DFT results

## inverse Heusler Fe2CoSi [F-43m], -0.75% biaxial strain in the (001) plane
PET-OMat-S (machine-learned potential) results
lowest optical phonon at the zone centre (negative if imaginary): 254.5 cm⁻¹

## HgMg4SSe4 [R3m]
HSE12s results
electron effective mass: 0.18 electron masses

## hexagonal WSi2 [P6222], +2% biaxial strain in the (10-10) plane
PET-MAD-S 1.6+D3(BJ) (machine-learned potential) results
remark: without LO-TO splitting
highest zone-center phonon: 423 cm⁻¹
measured: WSi2 (I4/mmm): highest zone-centre phonon = 450 cm⁻¹ (film, Raman scattering)

## Ba2SrRuO6 [I4/m]
HSE06 results
remark: not the ground state; doubtful
theoretical band gap: 0.69 eV

## NaGeP [No. 160]
SCAN results
formation energy: -0.36 eV per atom

## RbSr₂TaO₅ [No. 71]
r2SCAN results
remark: doubtful: two programs disagree under PBEsol
hole mass (harmonic mean over directions): 2.748 m_e

## CuSn₃O₄ [No. 25]
r²SCAN+rVV10 results
density of states within about 0.2 eV of the Fermi level: 0.214 states/eV per atom

## Ca₄Mg [No. 87]
HSE06 results
lowest optical phonon at the zone centre (negative if imaginary): 83.52 cm⁻¹